Within rVV10, Au (gold) is found to have a length of lattice vector a of 4.202 Å. As measured, it has a = 4.078 Å (fcc, 298 K).